First-principles data

orthorhombic Si2CGe (space group Pmm2) by DFT-PBEsol => N(E) within ~0.2 eV of EF 0.137 states/eV per atom, mean carrier speed at the Fermi energy 5.035 10⁵ m/s
rhombohedral CdGePAs (space group R3m), under 2 GPa pressure by PBE+D3 => N(E) within ~0.2 eV of EF 0.198 states/eV per atom, mean carrier speed at the Fermi energy 3.865 10⁵ m/s
TaNbV2N4 (space group Pmm2), +3% biaxial strain in the (001) plane, other dimensions held by DFT-PBE (remark: doubtful) => N(E) within ~0.2 eV of EF 0.110 states/eV per atom
Co (space group Fm-3m), +1.5% uniaxial strain along [111] by PW91 => N(E) within ~0.2 eV of EF 1.192 states/eV per atom, mean carrier speed at the Fermi energy 3.669 10⁵ m/s, near-EF spin polarization -74.38 %, highest spin magnetic moment among all atomic sites 1.720 Bohr magnetons; vs experiment: Co (cubic close-packed (fcc), nanocrystalline, Fm-3m): ordered moment = 1.8 μB (film, 21.6 nm, for Co, 300 K, SQUID magnetometry)
tetragonal YPt2Pb2 (space group I4/mmm) by AM05 => N(E) within ~0.2 eV of EF 0.591 states/eV per atom
monoclinic Ti3CrCN3 (space group Cm), uniaxial strain ∥ [001]: -3% by DFT-PBEsol => N(E) within ~0.2 eV of EF 0.268 states/eV per atom, near-EF spin polarization -46.51 %, highest spin magnetic moment among all atomic sites 1.495 Bohr magnetons, strain energy Es 12.52 meV per atom, σ_uniaxial (tensile > 0) -14.68 GPa
Ni2AsBr (space group P-6m2), at 5 GPa by DFT (r2SCAN) => N(E) within ~0.2 eV of EF 0.737 states/eV per atom, mean carrier speed at the Fermi energy 3.160 10⁵ m/s
tetragonal HfSnSe4 (space group P4/mmm), under 4 GPa pressure by DFT-PBE => N(E) within ~0.2 eV of EF 0.559 states/eV per atom